PdRhIn2 in Fm-3m
functional: HSE06
density of electronic states g(E) within roughly 0.2 eV on either side of the Fermi level: 0.400 states/eV per atom
Fermi velocity averaged over the Fermi surface: 8.729 10⁵ m/s

Ag8Au3Cu in C2/m, no. 12
functional: r²SCAN
theoretical density: 12.44 g/cm^3
average distance from each atom to its closest neighbor: 2.815 Å
a-axis length: 9.516 Å
length of lattice vector b: 8.567 Å
lattice parameter c: 5.031 Å
lattice parameter β (conventional cell): 98.91 degrees

Ag4Al3 in Immm, no. 71
functional: vdW-DF-cx
density of electronic states g(E) within roughly 0.2 eV on either side of the Fermi level: 0.266 states/eV per atom

MgTe in R-3m, no. 166, +1% biaxial strain in the (0001) plane
functional: MACE-MPA-0+D3(BJ) (machine-learned potential)
strain-induced change in total energy: 1.543 meV/atom
mean in-plane normal stress in the tension-positive convention: 0.753 GPa

Ag3Ni2 in R-3m, no. 166
functional: EAM (force field)
polycrystalline shear modulus in the Voigt-Reuss-Hill approximation: 38.28 GPa
VRH Young's modulus: 103.8 GPa
C11: 184.4 GPa
C12: 93.01 GPa
C13: 82.88 GPa
C33: 195.5 GPa

L12 Co3Ta in Pm-3m, no. 221, +1.5% biaxial strain in the (001) plane
functional: PBEsol
calculated electronic band gap: 0.00 eV

D023 InPd3, +1% biaxial strain in the (100) plane
functional: PBEsol
remark: doubtful: the average over energy may be far from the value at the Fermi level itself, and can even change the other way
density of electronic states g(E) within roughly 0.2 eV on either side of the Fermi level: 0.495 states/eV per atom

AuPt6Sb in Fm-3m, no. 225
functional: PBEsol
ν_VRH: 0.413
polycrystalline P-wave velocity: 3.911 km s⁻¹
transverse elastic wave velocity in the polycrystal: 1.505 km s⁻¹
Debye temperature (elastic): 202.1 K

GeSe4Sn in C2/m, no. 12, -0.75% biaxial strain in the (100) plane
functional: BEEF-vdW
softest optical mode frequency at q = 0 (negative if unstable): 67.61 cm⁻¹

GeS2Se4Sn2 in P3m1, no. 156
functional: LDA
remark: doubtful: it includes the strain energy of another functional's geometry
heat of formation: -0.28 eV per atom

F6LiV in C2/m, no. 12, -1.2% uniaxial strain along [001]
functional: HSE06
calculated electronic band gap: 4.94 eV

Au5Ca in P6/mmm, no. 191
functional: WC
density of electronic states g(E) within roughly 0.2 eV on either side of the Fermi level: 0.314 states/eV per atom

F6FePb in R-3, no. 148, on the lattice of FeSnF6
functional: r²SCAN
average distance from each atom to its closest neighbor: 1.952 Å
average of the 6 shortest interatomic distances from the Pb site: 2.237 Å

O4Sn3 in P21/c, no. 14
functional: r²SCAN+rVV10
calculated electronic band gap: 2.08 eV
experiment: O4Sn3 (P21/c): band gap 2.61 eV (nanostructure, diffuse reflectance)

KO2Rb5Te in P4/mmm, no. 123
functional: r²SCAN
average electron effective mass: 0.43 m0

As3Ba3N8O6P3 in P1, no. 1
functional: SevenNet-0 (machine-learned potential)
transverse elastic wave velocity in the polycrystal: 2.782 km s⁻¹
Debye temperature (elastic): 377.1 K